Simulation summary

marcasite-type CrSb2 | vdW-DF2 (remark: in its own antiferromagnetic order) | magnetization M: 0.00 μB/atom [measured: CrSb2 (I4/mcm): saturation moment per atom = 0.4 μB (saturation moment)]
L12 ZrRh3 (Pm-3m) | r²SCAN | atomic volume: 15.2 Å^3/atom [measured: volume = 14.68 Å³/atom (diffraction)]
Th3P4-type Nd3Te4 | rev-vdW-DF2 (remark: 4f moments left out) | magnetization M: 0.00 μB/atom
RbBO2 (R-3c) | r²SCAN | formation energy per atom: -2.44 eV per atom [measured: formation enthalpy = -232 kcal/mol (298 K)]
zinc-blende CdS (F-43m) | revPBE+D3 | G (polycrystalline average): 13.9 GPa | orientation-averaged Young's modulus: 38.7 GPa | polycrystalline Poisson's ratio ν: 0.391 | C11: 68.2 GPa | C12: 54.3 GPa | C13: 54.3 GPa [measured: CdS (P63mc): Young's modulus = 42 GPa, Poisson's ratio = 0.38; CdS (hexagonal, P63mc): shear modulus = 15 GPa (293 K, polycrystal average from single-crystal data)]
Ni2MnIn (Fm-3m) | MACE-MPA-0 (a learned potential that was trained on PBE), at its own relaxed structure and not DFT's | formation energy per atom: -0.09 eV per atom [measured: formation enthalpy = -97.99 kJ/mol (298 K, direct reaction calorimetry)]
LiF | GGA-PBEsol | unit-cell edge length a: 4.007 Å [measured: a = 4.028 Å]
dimorphite (As4S3) (Pnma) | r²SCAN+D3 | unit-cell edge length a: 9.147 Å | cell length b: 7.947 Å | c: 10.202 Å [measured: a = 11.21, b = 9.9, c = 6.58 Å (diffraction, on the paper's own axes)]
tetragonal BiOI (P4/nmm) | vdW-DF-cx | computed VBM–CBM gap: 1.54 eV [measured: band gap = 1.83 eV (tetragonal, powder, UV-vis diffuse reflectance)]
chalcopyrite ZnSnP2 (I-42d) | revPBE | atomic volume: 23.7 Å^3/atom
TlCuSe2 (I-42d) | GGA-PBE | atomic volume: 26.7 Å^3/atom [measured: volume = 24.81 Å³/atom (diffraction)]
HgSO4 (Pmn21) | r²SCAN0 | formation energy per atom: -1.18 eV per atom [measured: formation enthalpy = -707.4 kJ/mol, or -1.222 eV/atom (powder, standard thermochemical table)]
calcite (CaCO3) | MS2 | compression modulus: 80 GPa [measured: bulk modulus = 76.8 GPa (calcite, isotropic polycrystalline average)]
α-CsCl (Pm-3m) | r²SCAN-L | TO phonon frequency at Γ: 96.6 cm^-1 [measured: zone-centre TO phonon = 99 cm⁻¹ (infrared reflectivity oscillator fit)]
B3 BeTe | r²SCAN+rVV10 | formation energy per atom: -0.46 eV per atom
mcconnellite (CuCrO2) | PBE+U | Cr spin moment: 2.51 μB [measured: ordered moment = 2.8 μB (for Cr, give or take 0.2, the largest moment of an elliptical helix, at 5 K, by neutron diffraction, on a single crystal)]
TlBiTe2 (R-3m) | HSEsol | unit-cell edge length a: 4.487 Å | c: 23.320 Å [measured: a = 4.527 Å (X-ray diffraction)]
rock-salt PbSe | PBE0 | atomic volume: 29.3 Å^3/atom [measured: volume = 28.71 Å³/atom (diffraction)]
wurtz-stannite Cu2MgSiS4 | GGA-PBE | formation energy per atom: -0.71 eV per atom
EuF2 (Fm-3m) | r²SCAN | cohesion energy: 5.40 eV per atom
CaCuP2O7 (P21/c) | LDA | formation energy per atom: -2.50 eV per atom
wurtzite BeO | BEEF-vdW | atomic volume: 7.1 Å^3/atom [measured: volume = 6.90 Å³/atom (diffraction)]
ZnCo2O4 (Fd-3m) | LDA (remark: the highest polar mode's) | TO phonon frequency at Γ: 659 cm^-1
α′-NaV2O5 | HSEsol | computed minimum direct band gap: 1.58 eV [measured: optical gap = 0.9 eV (single crystal, 300 K, ellipsometry)]